Calculated properties

| formula | symmetry | case | functional | remark | result | lab value |
|---|---|---|---|---|---|---|
| ScZrV2Bi2 | I4mm | on the lattice of ScZrV2Sb2 | r2SCAN | - | lowest zone-centre optic mode frequency (negative when imaginary) 78.94 cm-1 | - |
| tetragonal strontium molybdate | - | biaxial ε∥ = +3%, (100) plane | HSE06 | - | calculated electronic band gap 5.2 eV | - |
| L12 ZrIr3 | - | - | r²SCAN+rVV10 | - | V/N 15 Å^3/atom | volume 15.29 Å³/atom (diffraction) |
| niobium monosulfide | #187 | - | SCAN | - | V/N 16 Å^3/atom | volume 15.55 Å³/atom (diffraction) |
| infinite-layer SrCuO2 | P4/mmm | +0.75% uniaxial strain along [100] | HSEsol | - | calculated electronic band gap 0.0 eV | unstrained SrCuO2 (phase not stated): optical gap 1.8 eV |
| Sc2S | #164 | uniaxial strain ∥ [1-100]: +2.4% | r2SCAN | - | lowest zone-centre optic mode frequency (negative when imaginary) 177.2 cm-1 | - |
| Zn3ZrTi2N6 | #157 | - | LC-ωPBE | - | calculated electronic band gap 7.3 eV | - |
| Pb4SnS3Se2 | #44 | - | r2SCAN | - | formation enthalpy -0.6 eV per atom | - |
| CsNaBr2 | R-3m | at 3 GPa | PBEsol | without LO-TO splitting | highest phonon wavenumber at q = 0 (without LO–TO splitting) 179 cm-1 | - |
| L12 TiNi3 | Pm-3m | - | HSE12s | - | average DOS within approximately ±0.2 eV of the Fermi level 0.311 states/eV per atom; ⟨vF⟩ 2.678 10⁵ m/s | - |
| BiSbIn2O6 | Pmn21 | -1% uniaxial strain along [001] | r2SCAN | - | maximum distance from Bi to its first-shell neighbors 2.217 Å; mean lateral strain ε_lat 0.333 % | - |
| ceria (CeO2) | - | - | LDA | - | calculated direct gap Eg,dir 2.106 eV | smallest direct gap 3.37 eV (fluorite, powder, diffuse reflectance) |
| Gd3ScN | #221 | - | sX-LDA | - | calculated electronic band gap 0.0 eV | - |
| Sr2AgAuNi2Si4 | #21 | - | LDA | - | average DOS within approximately ±0.2 eV of the Fermi level 0.555 states/eV per atom | - |
| ZrMn2O6 | #162 | at 5 GPa | HSE06 | not the ground state; without LO-TO splitting | highest phonon wavenumber at q = 0 (without LO–TO splitting) 803 cm-1 | - |
| LiZrIrPb | #216 | - | vdW-DF-cx | - | formation enthalpy -0.5 eV per atom | - |
| TaNbRuN3 | #38 | - | PBEsol | - | V/N 11 Å^3/atom | - |
| RbSnS2F | #11 | - | PBEsol | - | formation enthalpy -1.4 eV per atom | - |
| Fr2TlInCl6 | #225 | - | PET-MAD-S 1.6+D3(BJ) (machine-learned potential) | - | V/N 33 Å^3/atom | - |
| Cd3IrAu2 | P4/mmm | - | r2SCAN | - | density 14.22 g/cm^3; avg. NN distance rNN 2.851 Å; lattice constant a 3.120 Å; unit cell dimension c 11.07 Å; avg. NN distance at the Cd site (14 neighbors) 3.063 Å | - |
| ZrNbSb | #139 | biaxial ε∥ = +1%, (100) plane | PET-MAD-S 1.6 (machine-learned potential) | - | strain-induced change in total energy 0.778 meV per atom; mean in-plane stress σ∥ (positive = tensile) 0.638 GPa | - |
| HgGa4P4Te | R3m | - | PET-OMat-S (machine-learned potential) | - | lowest zone-centre optic mode frequency (negative when imaginary) 14.91 cm-1 | - |
| TiPtSi | Pnma | - | TM | - | V/N 15 Å^3/atom | - |
| InAl5AsSb5 | P3m1 | at 3 GPa | PET-OMat-S+D3(BJ) (machine-learned potential) | without LO-TO splitting | highest phonon wavenumber at q = 0 (without LO–TO splitting) 380 cm-1 | - |